Calculated properties

Ag2PbI4 in C2/m was studied in DFT-r2SCAN, where its hole effective mass (harmonic mean over directions) equals 1.340 mₑ.

PbPtS2Se in C2/m, No. 12 was studied in rVV10, where its theoretical band gap Eg equals 0.0 eV.

Mn4Mg4Si3Ge in I4mm, No. 107 was studied in DFT-HSE06 (remark: not the ground state; doubtful), where its formation energy per atom equals -0.2 eV per atom.

Al3In2N5 in R3m, No. 160 (at 15 GPa) was studied in DSH+SOC, where its theoretical minimum direct energy gap equals 2.746 eV.

beta-lutetium disilicate was studied in PBE0-1/3, where its average volume per atom equals 13 Å3/atom. In the lab, Lu2Si2O7 (C2/m) shows a volume of 12.51 Å³/atom (293 K, diffraction).

Within DFT-PBEsol, Cd2Si2P3Sb in C2, No. 5 (on the lattice of Cd2Si2P3As) (remark: doubtful) is found to have a static dielectric constant of 15.

InCu2BSe4 in I-4, No. 82 was studied in DFT (LDA), where its theoretical band gap Eg equals 0.5 eV.

Within MACE-MPA-0 (machine-learned potential), Ti4Al3 in P6/mmm is found to have a formation energy per atom of -0.3 eV per atom.

Pb4CdSe5 in I4/m was studied in DFT-r2SCAN, where its mass per unit volume equals 7.854 g/cm3, its mean nearest-neighbour distance equals 2.926 Å, its cell parameter a equals 9.598 Å, its cell length c equals 6.132 Å and its mean nearest-neighbour (NN) distance of selenium for a coordination number of 6 equals 3.048 Å.

Sn3Co2Ge in Pn-3m, No. 224 was studied in DFT-HSE06, where its formation energy per atom equals 0.1 eV per atom.

TiLuN2 in R-3m, No. 166 was studied in AM05, where its DOS within ~0.2 eV of EF equals 0.328 states/eV per atom and its average Fermi velocity equals 5.802 10⁵ m/s.

Within DFT-HSE06, PbSi4C5 in I-4, No. 82 is found to have a theoretical minimum direct energy gap of 3.269 eV.

Within AM05, TiWGe2Si2 in F222 is found to have a formation energy per atom of -0.4 eV per atom.

Ta2AlScO8 in Imm2, No. 44 was studied in CAM-B3LYP, where its theoretical minimum direct energy gap equals 7.587 eV.

Within mTASK, RbBeAs in P-6m2 is found to have a theoretical band gap Eg of 2.4 eV.

CuBa2LiAs2 in P-6m2, No. 187 was studied in PET-MAD-S 1.6+D3(BJ) (machine-learned potential), where its average volume per atom equals 25 Å3/atom.

Within PET-OMat-S (machine-learned potential), BiAg2NaBr4Cl2 in P1, No. 1 is found to have a formation energy per atom of -1.0 eV per atom.

Within HSE12s+SOC, Ta2Se in P4/nmm, No. 129 is found to have a theoretical band gap Eg of 0.0 eV. Experimentally, it has a band gap of 0 eV (a metal, no gap).

Within rev-vdW-DF2, CdLi2GeSe2S2 in P1, No. 1 (remark: doubtful: it includes the strain energy of another functional's geometry) is found to have a formation energy per atom of -0.8 eV per atom.

Hf2GaC in R-3m was studied in r2SCAN+rVV10, where its formation energy per atom equals -0.9 eV per atom.

aluminium thiophosphate in I-4, No. 82 was studied in MN12-SX, where its theoretical minimum direct energy gap equals 3.948 eV.

Within PET-OMAD-S (machine-learned potential), GaPt2Hf2Sb in I-42d, No. 122 is found to have an elastic constant C44 of 75.26 GPa, a Poisson's ratio (Hill) of 0.308, a longitudinal sound speed in the polycrystalline material of 4.252 km s⁻¹, a vt (polycrystal) of 2.240 km s⁻¹ and an elastic-constant Debye temperature TD of 274.4 K.

Within DFT-PBEsol, SrMg2Cu in R3m (remark: without LO-TO splitting) is found to have a highest optical phonon frequency at Γ of 276 cm^-1.

Within r2SCAN+rVV10, Ni6CuNb in Cmmm, No. 65 is found to have an average volume per atom of 11 Å3/atom.